1T-HfS2, (0001) in-plane biaxial strain of -3% by DFT (LDA) -> volume per atom 19.6 A^3/atom
CaZn2P2 (space group P-3m1), -1% biaxial strain in the (0001) plane by DFT (LDA) -> volume per atom 17.8 A^3/atom [experiment: unstrained CaZn2P2 (P-3m1): volume = 19.31 Å³/atom (diffraction)]
Ge (space group P43212) by PW91 -> volume per atom 21.8 A^3/atom [experiment: volume = 20.45 Å³/atom (diffraction)]
Sr2Pd4As2SbP (space group P4mm) by DFT (r2SCAN) -> volume per atom 20.3 A^3/atom
Li2TiWO6 (space group R3) by DFT (PBE) -> volume per atom 10.9 A^3/atom
NaTlSb2Se4 (space group C2/m), +2% uniaxial deformation along [001] by DFT (PBE) -> volume per atom 28.6 A^3/atom
Zn3PAs (space group Cmme), at 4 GPa by DFT (r2SCAN) -> volume per atom 18.1 A^3/atom
BiS (space group Fm-3m) by DFT (PBE) -> volume per atom 26.3 A^3/atom